First-principles data

r²SCAN+rVV10 predicts that tetragonal NbVO₅ (P4/n) has a volume of 12.8 Å³ per atom.

r²SCAN gives α-GeTe (R3m) a volume of 27.9 Å³ per atom. In the lab, GeTe (Fm-3m) shows a volume of 26.81 Å³/atom (diffraction).

r²SCAN+rVV10 gives SrLu2S4 (Cmcm) a volume of 23.2 Å³ per atom.

r²SCAN predicts that Ni4C (Pmma) has a volume of 10.1 Å³ per atom.

r²SCAN predicts that PtTe2 (P21/c) has a volume of 29.6 Å³ per atom. Experiment gives PtTe2 (P-3m1) a volume of 24.43 Å³/atom (diffraction).

r²SCAN predicts that Pt2SbTe (Pmmn) has a volume of 21.5 Å³ per atom.

r²SCAN+rVV10 predicts that tetragonal La₂SbTe (P4/mmm) has a volume of 34.2 Å³ per atom.

r²SCAN predicts that cubic HfTa₇Pt₈Ga₈ (F4̄3m) has a volume of 18.3 Å³ per atom.

r²SCAN+rVV10 predicts that PbGaF7 (C2/m) has a volume of 11.7 Å³ per atom.

r²SCAN predicts that TaMoN2 (Pnma) has a volume of 10.4 Å³ per atom.

r²SCAN+U predicts that tetragonal Ca₄VO₅ (I4/m) has a volume of 12.9 Å³ per atom.

r²SCAN gives Cd2SnO4 (Pbam) a volume of 12.7 Å³ per atom. Measurements on it find a volume of 12.51 Å³/atom (diffraction).

r²SCAN predicts that monoclinic In₁₄Hf₇Zr₁₃N₃₀ (Pm) has a volume of 15.3 Å³ per atom.

r²SCAN gives hexagonal CaHf₁₂PbGe₄C₆ (P6̄) a volume of 16.7 Å³ per atom.

r²SCAN+rVV10 gives monoclinic Al₃SbI₆ (Cm) a volume of 38.0 Å³ per atom.

HSE gives monoclinic NaAgAl₂O₄ (Pc) a volume of 12.6 Å³ per atom.